Simulation summary

[GFN1-xTB (tight binding)] TiO₂-II (space group Pbcn), ε_biax = +1.5% in the (100) plane, all other strains zero (remark: doubtful): electron effective mass = 4.39 m_e [experiment: unstrained TiO2 (anatase, I41/amd): electron mass 1 m_e (smallest effective mass, slightly oxygen-deficient)]
[GLLB-SC] Ga3AlPAs3 (space group Cm), +0.8% biaxial strain in the (010) plane: electron effective mass = 0.09 m_e
[PBE] AlSiGeNbO₈ (space group I4̄m2): electron effective mass = 1.63 m_e
[AM05+U] CuAlTi2O6 (space group R3) (remark: doubtful): electron effective mass = 3.70 m_e
[PBEsol] In₂Al₅As₇ (space group I4̄m2), under biaxial strain of -1.5% in the (110) plane: electron effective mass = 0.15 m_e
[PBE+D3(BJ)] 8H-SiC (space group P63mc), +0.75% biaxial strain in the (0001) plane: electron effective mass = 0.38 m_e [experiment: unstrained SiC (α, P63mc): electron mass 0.62 m_e (weighted average over directions)]
[r2SCAN] ordered Ge₀.₂₅Si₀.₇₅O₂ (space group C2/m): electron effective mass = 0.47 m_e
[GLLB-SC] Cs₂LiVS₄ (space group Fddd), under uniaxial strain of -1.2% in the [010] direction: electron effective mass = 1.77 m_e
[BLYP] Mg2TiGeO6 (space group R3), +1% biaxial strain in the (0001) plane, other dimensions held: electron effective mass = 1.26 m_e
[GLLB-SC] YScIn₂N₄ (space group Cm), +4.5% [001]/[010] shear strain: electron effective mass = 0.19 m_e
[PBE] ordered Mg₀.₂₅Zn₀.₇₅O (space group Pmm2): electron effective mass = 0.20 m_e
[PW91] MgNiO₂ (space group R3̄m), under biaxial strain of -2.4% in the (0001) plane: electron effective mass = 1.88 m_e
[PBEsol] 8H-ZnS: electron effective mass = 0.17 m_e [experiment: ZnS (F-43m): electron mass 0.2 m_e (infrared cyclotron resonance in pulsed fields)]
[PBE] Zn5Se2Te3 (space group Cm): electron effective mass = 0.08 m_e
[r2SCAN] perovskite SrBiO₃, under biaxial strain of +1.5% in the (001) plane: electron effective mass = 0.36 m_e
[r2SCAN+rVV10] InGa₃Se₃S (space group P3m1), under biaxial strain of -1% in the (0001) plane: electron effective mass = 0.17 m_e